Computed values

trigonal Nb2Se3Te (No. 156)
functional: PW91
calculated Eg: 0.00 eV

tetragonal Sr2TiSnO6 (No. 87)
functional: PBE
calculated Eg: 2.86 eV

tetragonal TiNbN2 (No. 123)
functional: WC
remark: doubtful: it includes the strain energy of another functional's geometry
energy per atom referenced to the P-6m2 structure: -84.21 meV per atom

WMo2S4TeSe, freestanding sheet
functional: PBE
calculated direct gap Eg,dir: 1.679 eV

monoclinic ScGaAl2N4 (No. 6)
functional: PBEsol
E_form: -1.25 eV atom⁻¹

rhombohedral Ni4AgCuSn2 (No. 166), uniaxial [0001] strain of +2.25%
functional: PBE
average volume per atom: 14.5 Å3/atom

cubic CsH (No. 221)
functional: PBE+D3(BJ)
average volume per atom: 27.2 Å3/atom
experiment: CsH (Fm-3m): volume 32.40 Å³/atom (diffraction)

tetragonal PbTiO3 (P4mm), -0.8% uniaxial strain along [001]
functional: PBE
E_strain: 0.171 meV per atom
uniaxial tensile stress (negative in compression): -0.214 GPa

cubic GaNi2Al (No. 225)
functional: r²SCAN
E_form: -0.52 eV atom⁻¹

CeZr (R-3m)
functional: TPSS
calculated Eg: 0.00 eV

orthorhombic TmEu2Pt2Ga9 (No. 71)
functional: PBE+U
average volume per atom: 19.8 Å3/atom

Ni2PAsS2 (P21), +1% biaxial strain in the (001) plane
functional: PET-OMat-S (machine-learned potential)
E_strain: 1.876 meV per atom
average in-plane normal stress (+ tensile, − compressive): 2.016 GPa

tetragonal GeWO5 (No. 107)
functional: LDA
calculated Eg: 1.83 eV

P, freestanding sheet, uniaxial Δa/a0 = +1.6% at fixed transverse dimensions, with a the shortest lattice vector
functional: PET-OMat-S (machine-learned potential)
lowest zone-center optical phonon frequency (negative if imaginary): 129.1 1/cm

simple cubic Ge (No. 221)
functional: WC
average volume per atom: 19.6 Å3/atom
experiment: Ge (Fd-3m): volume 22.64 Å³/atom (298 K, diffraction)

trigonal CdMgSSe (No. 156), biaxially strained by +1.5% in the (11-20) plane
functional: PBEsol
average volume per atom: 25.8 Å3/atom